Li-Mg compound LiMg (P-6m2) by AM05 (remark: doubtful) => average band velocity magnitude at EF 8.266 10⁵ m/s
ordered Cd0.75Hg0.25S0.5Te0.5 (P3m1) by r²SCAN => unit cell dimension a 4.397 Å, c-axis length 14.43 Å, ρ_calc 5.892 g/cc, ⟨dNN⟩ 2.629 Å
GdCuMnGe2 (I-4m2), -2.4% biaxial strain in the (100) plane by SevenNet-l3i5 (machine-learned potential) => elastic strain energy 7.486 meV per atom, half-trace of the in-plane stress tensor (compression negative) -3.015 GPa
ordered ZnS0.5Se0.25Te0.25 (Cm) by r²SCAN => conduction-band effective mass 0.17 m0
strontium scandium oxide (Sr3Sc2O7) (I4/mmm) by r²SCAN => N(E) within ~0.4 eV of EF 0.904 states/eV per atom
thorium osmium hydride (ThOsH6) (R-3m), external pressure of 6 GPa by PBEsol0 => lowest ω_opt(Γ) (< 0 if imaginary) 82.82 cm⁻¹
Cr-Cu compound Cr5Cu (P2/m) by HSE => average volume per atom 11.2 Å3/atom
magnesium cadmium zinc oxide (Mg4CdZnO6) (P-3m1) by vdW-DF3-opt2 => hole effective mass mh* harmonically averaged over directions 1.222 m0
Cs2NaIrCl6 (Fm-3m) by HSE => calculated direct band gap 3.075 eV
Au-Li-Ag compound Au6LiAg (Cmmm), +1.5% [010] uniaxial strain by r²SCAN (remark: without LO-TO splitting) => highest Γ-point phonon frequency 269 cm⁻¹
cobalt silicide (Co2Si) (P-62m) by GGA-PBEsol => N(E) within ~0.2 eV of EF 0.897 states/eV per atom, electron spin polarization in an energy window around EF -47.72 %, largest atomic spin magnetic moment 1.075 μ_B
La-Ni-Al compound LaNi4Al (Cmmm) by LAK (remark: doubtful: it includes the strain energy of another functional's geometry) => formation enthalpy -0.34 eV per atom [lab value: LaNi4Al (P6/mmm): formation enthalpy = -58.6 kcal/mol (aluminum solution calorimetry)]
half-Heusler TiIrAs by r²SCAN => formation enthalpy -0.99 eV per atom
ScAgF4 (P4/mmm) by MS-PBEl => calculated direct band gap 3.024 eV
Sc4Nb4SnGe3 (I4mm) by AM05 (remark: doubtful: it includes the strain energy of another functional's geometry) => enthalpy of mixing ΔH_mix from the P4/nmm end members ScNbGe and ScNbSn 15.74 meV per atom
2H-Si, +0.5% [0001] uniaxial strain by modified Tersoff (force field) => average volume per atom 20.1 Å3/atom [lab value: unstrained Si (Fd-3m): volume = 20.02 Å³/atom (300 K, diffraction)]